Computed values

Crystal & Space group & Theory & Remark & Result \\
\hline
Na1 O5 Os1 Si1 & C2/c, monoclinic & r²SCAN & - & shear modulus 67 GPa; Young's modulus 169 GPa \\
LaYNiS5 & Cc & r2SCAN+rVV10 & - & energy of formation -1.6 eV per atom \\
B2 C2 Cr1 & Pnnm, orthorhombic & r²SCAN & - & largest atomic moment 2.02 μB; magnetisation 0.00 T; size of the spin polarisation at Fermi level 0.00 %; lead of parallel spins over the best other order -17 meV per magnetic atom \\
Al2 Fe1 Hf6 & P$\bar{6}$2m, hexagonal & r²SCAN & - & net moment 0.0 μB per atom \\
Hg1 Pt1 & P6/mmm, hexagonal & a Pourbaix diagram (r2SCAN, with tabulated energies of ions and oxides) & - & share of its atoms other than O and H that dissolve or leave as gas at pH 1 and 0.8 V 0.00 %; volume of the solids with oxygen that it turns into at pH 1 and 0.8 V, over its own 0.0; driving force to decompose in water at pH 1 and 0.8 V 0.00 eV per atom \\
Ge1 Mn2 Se6 Ta1 & P2$_1$/m, monoclinic & r2SCAN+rVV10 & the magnetic order is undecided & net moment 0.4 μB per atom \\
Ca1 Co1 Cr1 Se6 V1 & P1, triclinic & r²SCAN & the magnetic order is undecided & net moment 0.4 μB per atom \\
Mo1 P2 Tc1 & Pmn2$_1$, orthorhombic & r²SCAN & - & energy of formation -0.6 eV per atom \\